DFT (r2SCAN) gives Re2CoB2 (P4/mbm) a density of 15.21 g/cm³, a mean distance to the nearest neighbour of 2.075 Å, a lattice constant a of 5.401 Å, a lattice constant c of 3.391 Å and a mean distance from the Co site to its 4 nearest neighbours of 2.155 Å.
DFT (PBEsol) predicts that CrCoCl4 (Cmmm) (under 2 GPa) has a density of states within about 0.2 eV of the Fermi level of 0.583 states/eV per atom, a spin polarisation near the Fermi level of 100 % and a largest spin moment on one atom of 3.034 μB.
revPBE predicts that Ca2CoAg (P4/mmm) (+2% biaxial strain in the (001) plane, other dimensions held) has a magnetic moment of 0.24 μB/atom.
DFT (PBEsol) predicts that BaCuF4 (Cmc21) (-2% axial strain in the [100] direction) has a density of states within about 0.4 eV of the Fermi level of 0.340 states/eV per atom and an energy relative to the unstrained cell of 0.624 meV/atom.
Measurements on Ni (Fm-3m) find a shear modulus of 79.3 GPa (cold drawn), a Young's modulus of 210 GPa (fcc) and a C11 of 250 GPa (298 K). DFT-LDA gives Ni a density of states within about 0.2 eV of the Fermi level of 1.601 states/eV per atom, a mean Fermi velocity of 2.943 10⁵ m/s, a spin polarisation near the Fermi level of -78.43 %, a shear modulus (Hill average) of 112.8 GPa, a Young's modulus (Hill average) of 295.7 GPa and an elastic constant C11 of 350.9 GPa.
DFT (PBE) gives Co3Pd (C2/m) (ferromagnetically ordered) (remark: doubtful: it includes the strain energy of another functional's geometry) a formation energy of 0.09 eV/atom.
DFT (r2SCAN) predicts that BaVSe3 (P63/mmc) (without spin polarization) (remark: doubtful: it includes the strain energy of another functional's geometry) has an energy relative to the ferromagnetic start of 281.2 meV per V atom.
Experiment gives FeSi (P213) a smallest direct gap of 0.07 eV (cubic FeSi (B20), single crystal, 7 K, spectroscopic ellipsometry). PBE0 predicts that ε-FeSi (P213) has a calculated smallest direct gap of 2.282 eV.
optB88-vdW predicts that TaC (P-6m2) (lattice fixed to that of TaN) has a calculated band gap of 0.00 eV.
DFT (PBEsol) predicts that BaCa2Ti3O9 (Cmmm) ((100)-plane biaxial strain: +1%) has an energy relative to the unstrained cell of 2.367 meV/atom and a mean in-plane stress, positive in tension of 3.489 GPa.
PBE+D3(BJ) gives Te3O4 (Pmmm) (under 2 GPa) a volume of 20.6 Å³/atom.
DFT (r2SCAN) gives Ni6Si2Ge (P-6) a volume of 11.1 Å³/atom.
PET-OMat-S (machine-learned potential) predicts that Ga6As5Sb (Cm) (remark: without LO-TO splitting) has a highest zone-center phonon of 252 cm-1.
DFT (PBEsol) predicts that Ga3B2N5 (I-4m2) (+4.5% shear strain between [001] and [110]) has a hole mass (harmonic mean over directions) of 0.517 m_e, an energy relative to the unstrained cell of 10.51 meV/atom and a shear stress of 8.381 GPa.
DFT (PBE) predicts that KCo2In9 (P6/mmm) has a formation energy of -0.08 eV/atom.
DFT (PBE) predicts that Cr3Si (Fm-3m) ((110)-plane biaxial strain: +2%) (remark: doubtful) has a magnetic moment of 0.49 μB/atom.
rev-vdW-DF2 gives Cr2OSCl2 (Pmm2) a largest spin moment on one atom of 2.959 μB.
PBE+U predicts that Bi2Ti2Cr2O11 (C2/m) has a volume of 12.2 Å³/atom.
DFT (PBE) predicts that Pd2SiGe (Pmc21) has a density of states within about 0.2 eV of the Fermi level of 0.255 states/eV per atom.
DFT (r2SCAN) gives a 2D slab of ordered W0.5Mo0.5S2 an ionization potential of 6.02 eV.
DFT (PBE) gives RbCuMnN2 (P-4m2) (under 4.5 GPa) a magnetic moment of 0.60 μB/atom.
DFT (PBE) gives Ag2Cu3InSn2 (Pm) (shear strain of +3% between the [001] and [010] directions) a calculated band gap of 0.00 eV.
RPBE gives SnGe2SiO8 (P2/m) a hole mass (harmonic mean over directions) of 1.460 m_e.
Experimentally, LaIr5 (P6/mmm) has a volume of 17.68 Å³/atom (diffraction). MACE-MPA-0 (machine-learned potential) gives LaIr5 (P6/mmm) a volume of 18.2 Å³/atom.
DFT (r2SCAN) predicts that PbSi2C2Sn (Imm2) has a calculated band gap of 0.00 eV.
GFN1-xTB (tight binding) predicts that ordered MoS0.5Se1.5 (P3m1) ((0001)-plane biaxial strain: +1%) (remark: doubtful: it relaxed to a cell whose proportions differ from the given one's by over 8%) has an electron effective mass of 0.88 m_e.
Experimentally, NiSi (Pnma) has a = 5.15, b = 3.35, c = 5.6 Å (powder, X-ray diffraction, on the paper's own axes). Experimentally, unstrained NiSi (orthorhombic, Pnma) has a density of 5.92 g/cm³ (theoretical density). DFT (PBE) predicts that MnP-type NiSi (Pnma) (-1% biaxial strain in the (100) plane) has a lattice constant a of 5.232 Å, a lattice constant b of 3.317 Å, a lattice constant c of 5.566 Å, a density of 5.966 g/cm³, a mean distance to the nearest neighbour of 2.285 Å and a shortest distance from Ni to its first shell of neighbours of 2.285 Å.
DFT (PBE) predicts that Ni6MnO8 (R-3m) (remark: doubtful) has a magnetic moment of 0.03 μB/atom.
HSEsol gives Hf2ZrTiO8 (Cmmm) ((010)-plane biaxial strain: +2.4%) a calculated smallest direct gap of 4.092 eV.
SevenNet-0 (machine-learned potential) predicts that Ti4NbN5 (R-3m) has an elastic constant C44 of 180.5 GPa.
Experiment gives unstrained Ti (P63/mmc) a volume of 17.66 Å³/atom (diffraction). PET-OMAD-S (machine-learned potential) predicts that hexagonal close-packed Ti (+1.5% axial strain in the [0001] direction) has a volume of 16.8 Å³/atom.
MACE-MPA-0 (machine-learned potential) predicts that EuVO2S (P4/mmm) has a shear modulus (Hill average) of 50.70 GPa, a Young's modulus (Hill average) of 132.1 GPa, an elastic constant C11 of 257.9 GPa, an elastic constant C12 of 146.7 GPa, an elastic constant C13 of 38.84 GPa and an elastic constant C33 of 139.3 GPa.